DFT results

r²SCAN+rVV10 gives In2Te3Se2 [Cm] a formation energy of -0.39 eV per atom.
r²SCAN+rVV10 predicts that KInThCl6 [P-62c] has a density of 4.23 g/cm³, an energy above competing phases of 9 meV/atom and a cohesive energy of 4.15 eV/atom.
r²SCAN+rVV10 gives K2LaSbS4 [C2] (no spin) a formation energy of -1.49 eV per atom.
DFT (PBEsol) predicts that the (110) MgHg2 surface [I4/mmm] has a work function of 4.02 eV.
r2SCAN meta-GGA predicts that β-RhBi2 has a resistivity at 300 K of 59.6 μΩ cm.
r2SCAN meta-GGA predicts that the (10-11) Cu4InB6Se6 surface [R-3] has an ionization potential of 5.12 eV.
r²SCAN+rVV10 gives the (210) Sr2TiTaO6 surface [Fm-3m] a surface energy of 1.83 J/m².
Eliashberg theory (on r²SCAN's linear response, with PBEsol's spin-orbit correction) predicts that HfTa2VRe4 [R-3m] (spin-orbit: if heavy) has a superconducting temperature by isotropic Eliashberg theory in r2SCAN, with any correction for spin-orbit coupling of 0.0 K, a superconducting temperature by anisotropic Eliashberg theory in r2SCAN, with any correction for spin-orbit coupling of 0.0 K, an electron-phonon coupling λ in r2SCAN, with any correction for spin-orbit coupling of 0.27, a logarithmic mean energy of the phonons that couple in r2SCAN, with any correction for spin-orbit coupling of 19.6 meV, a Sommerfeld coefficient γ in r2SCAN, with any correction for spin-orbit coupling of 12.00 mJ/(mol K²) and a product of λ and the phonons' mean square energy of 125 meV².
r²SCAN+rVV10 with the gap of HSE06, with independent particles gives Mg2Cd8Sb3As17 [C2] a film's extinction coefficient k at 365 nm of 2.80 and a film's refractive index n at 365 nm of 3.72.
r2SCAN meta-GGA gives Ca9Pd [P63/mcm] (remark: the magnetic order is undecided) a net magnetic moment of 0.00 μB per atom.
r2SCAN meta-GGA gives Sc3IrC4 [Immm] a volume of 11.6 Å³ per atom. In experiments on Sc3IrC4 (C2/m), the volume is 11.57 Å³/atom (diffraction).
HSE06+D3 gives Ag2MgGeTe4 [I-4] a calculated least direct gap of 1.28 eV, a density of 5.64 g/cm³ and an energy above competing phases of 67 meV/atom.